Zr2HfSiO8 (Cmm2) | DFT (PBE) | m_e* 0.97 mₑ
AlCu7Ag8 (P3m1, #156), uniaxially strained by +1.5% along [11-20] | DFT (PBE) | lattice parameter a 2.812 Å | c-axis lattice parameter 35.46 Å | crystal density 9.025 g/cm3 | mean NN distance 2.685 Å | min. Al–1NN distance 2.550 Å | distance from Al to its farthest first-shell neighbor 2.861 Å
CaSO4 (F-43m, #216) | hybrid DFT (HSE06) | calculated smallest valence-to-conduction band gap at the same k-point 6.545 eV
ScGa3O6 (R3, #146), fixed Ga3AlO6 cell | DFT (PBE) | calculated smallest valence-to-conduction band gap at the same k-point 3.968 eV
MoWSe4 (P-6m2, #187), (0001)-plane biaxial strain: -3.6% | rev-vdW-DF2 | lattice strain perpendicular to the (0001) planes 1.770 %
Nb2TaN3 (P2/m, #10) | r2SCAN+rVV10 (remark: doubtful: it includes the strain energy of another functional's geometry) | heat of formation -1.2 eV/atom
SnSiGe2 (P3m1), -1% biaxial strain in the (0001) plane | PET-MAD-S 1.6 (machine-learned potential) | ΔE vs. the undeformed cell 2.203 meV/atom | mean in-plane stress (negative in compression) -1.425 GPa
AlNbTiC (P-6m2, #187), 33% unlike-species pairs, P-6m2 ordering | revPBE (remark: doubtful: it includes the strain energy of another functional's geometry) | total-energy difference E − E(ordered P-3m1) -22.64 meV/atom
CSi3 (Pm, #6) | DFT (PBEsol) | ⟨d⟩ from the C site to its 4 NNs 1.910 Å
4H-SiC (P63mc, #186), P = 6 GPa | DFT (PBEsol) (remark: without LO-TO splitting) | top zone-centre optical mode 936 cm-1; vs experimental value: SiC (3C (zinc blende), F-43m) at ambient pressure: highest zone-centre phonon = 797.5 cm⁻¹ (292 K, FTIR reflectance)
Mo2WRu (Fm-3m, #225) | DFT (PBE) | heat of formation 0.2 eV/atom
wurtzite AlP (P63mc) | DFT (PBEsol) | heat of formation -0.6 eV/atom; vs experimental value: AlP (F-43m): formation enthalpy = -166.5 kJ/mol (single crystal, 298 K)
LiDy4FeCd2 (R-3m) | DFT (PBEsol) | crystal density 8.280 g/cm3 | mean NN distance 2.980 Å | lattice parameter a 5.131 Å | c-axis lattice parameter 24.74 Å | ⟨d⟩ from the Fe site to its 8 NNs 3.011 Å
SnSi2CGe2 (Cm, #8), (001)-plane biaxial strain: +2.4% | PET-MAD-S 1.6 (machine-learned potential) | volume 19 Å³ per atom
SiGe (R-3m, #166), (10-10)-plane biaxial strain: +2% | GFN1-xTB (tight binding) | volume 24 Å³ per atom
Zr2HfN3 (P-3m1, #164), (0001)-plane biaxial strain: -1% | DFT (PBE) | calculated bandgap 0.0 eV